Formula	Space group	System	expt.	Functional	Remark	Result
Au2Cl3	R-3c	-	-	PBEsol	-	density of states within about 0.2 eV of the Fermi level 0.856 states/eV per atom
Nb₂VN₃	P-3m1	P = 3 GPa	-	PBEsol	-	change in volume -0.885 %
Sc₂InN₃	P-3m1	+1% (0001) biaxial strain	-	LDA	-	strain normal to the (0001) plane -0.556 %
Na₂BaNBr	P4/mmm	-	-	PBEsol	-	elastic constant C33 71.03 GPa; elastic constant C44 17.31 GPa
Cu₄SnAs₁₀	R3m	-	-	LAK	doubtful: it includes the strain energy of another functional's geometry	energy of formation -0.01 eV per atom
CoNiPAs	Pmm2	-	-	LDA	-	density of states within about 0.2 eV of the Fermi level 0.612 states/eV per atom
ordered WSe₁.₅S₀.₅	Cm	(100) in-plane biaxial strain of +3%, no out-of-plane cell relaxation	-	optB88-vdW	-	calculated band gap 0.65 eV
ordered Sn₀.₅Si₀.₅O₂	C2	-1.5% (100) biaxial strain	-	PBE	-	longest distance from O to its first shell of neighbours 1.978 Å; strain normal to the (100) plane 0.774 %
SrAuSi₃	I4mm	-	-	revPBE+D3(BJ)	-	density of states within about 0.2 eV of the Fermi level 0.243 states/eV per atom
WMo₃S₆Se₂	Pmm2	-	-	PBE+rVV10L	doubtful	mean electron mass 0.59 electron masses
La₂Zn₁₇	R-3m	-	volume = 16.89 Å³/atom (diffraction)	SevenNet-0 (machine-learned potential)	-	volume 17.0 Å³ per atom
Ba₂ScTaO₆	P4/mmm	-	Ba2ScTaO6 (Fm-3m): band gap = 4.66 eV (powder, diffuse reflectance)	PBEsol	-	calculated smallest direct gap 1.214 eV
Pb2SeTe	P3m1	on the lattice of Hg2SeTe	-	vdW-DF-C09	-	lowest optical phonon at the zone centre (negative if imaginary) 30.26 cm⁻¹
AgInOS	P3m1	-	-	PBEsol	-	density of states within about 0.2 eV of the Fermi level 0.398 states/eV per atom; mean Fermi velocity 2.974 10⁵ m/s
ordered Ge₀.₂₅Si₀.₇₅O₂	C2	uniaxially strained by -3% along [001], zero transverse strain	-	B3LYP	-	calculated smallest direct gap 6.939 eV
AlInGa₂Zn₂O₈	Pm	-	-	PBEsol	-	shortest distance from O to its first shell of neighbours 1.851 Å; longest distance from O to its first shell of neighbours 2.247 Å
half-Heusler IrMnSb	F-43m	+1.5% biaxial strain in the (111) plane	unstrained IrMnSb (C1_b half-Heusler, F-43m): saturation moment per atom = 1.27 μB	WC	-	net moment 1.02 μB per atom
stishovite (SiO₂)	-	+1.2% [110] uniaxial strain	-	PBEsol	-	energy relative to the unstrained cell 1.927 meV/atom; uniaxial stress, positive in tension 6.399 GPa
ZnLaScO₄	I4mm	-	-	r2SCAN	-	mean electron mass 0.69 electron masses
Mo₃ReS₄Te₄	Pm	-	-	LDA	-	density of states within about 0.4 eV of the Fermi level 0.353 states/eV per atom
SrZrSi2	Amm2	-	-	r2SCAN	doubtful: it includes the strain energy of another functional's geometry	energy of formation -0.47 eV per atom
SnSi₂CGe₂	Imm2	-	-	PBE	-	energy of formation 0.40 eV per atom
InScO₃	C2/m	-	-	PBE	-	energy of formation -2.49 eV per atom
CaNi₅	P6/mmm	-	-	PBE	-	net moment 0.38 μB per atom
fluorite-type CuAl₂	-	-	CuAl2 (I4/mcm): shear modulus = 41.4 GPa (4.2 K, ultrasonic pulse-echo), Young's modulus = 110 GPa	PBEsol	-	density of states within about 0.2 eV of the Fermi level 0.281 states/eV per atom; mean Fermi velocity 11.44 10⁵ m/s; shear modulus (Hill average) 59.03 GPa; Young's modulus (Hill average) 148.8 GPa; elastic constant C11 170.9 GPa; elastic constant C12 69.94 GPa
GaP	P63mc	at 10 GPa	GaP (zincblende, F-43m) at ambient pressure: highest zone-centre phonon = 365 cm⁻¹ (quoted experimental phonon frequency)	PBE	without LO-TO splitting	top optical phonon 405 cm⁻¹
ordered HfSe₀.₅Te₁.₅	P3m1	-	-	r2SCAN	doubtful: it includes the strain energy of another functional's geometry	energy of formation -0.96 eV per atom
TaNb₂VO₁₀	Pm	+2% [010] uniaxial strain	-	PBEsol	-	hole mass (harmonic mean over directions) 2.323 m_e; energy relative to the unstrained cell 3.430 meV/atom; uniaxial stress, positive in tension 4.343 GPa
ScMn₆GaGe₅	P-6m2	-	-	PBE	-	lattice constant a 5.109 Å; lattice constant c 8.157 Å
ordered Ge₁.₅Si₁.₅N₄	P-6	-	-	GLLB-SC	-	mean electron mass 0.36 electron masses
Ba₂SrSi₆N₂O₁₂	P3	P = 6 GPa	-	PBE	-	mean electron mass 0.51 electron masses
MoTe₂	-	isolated sheet	-	LDA	-	calculated smallest direct gap 1.209 eV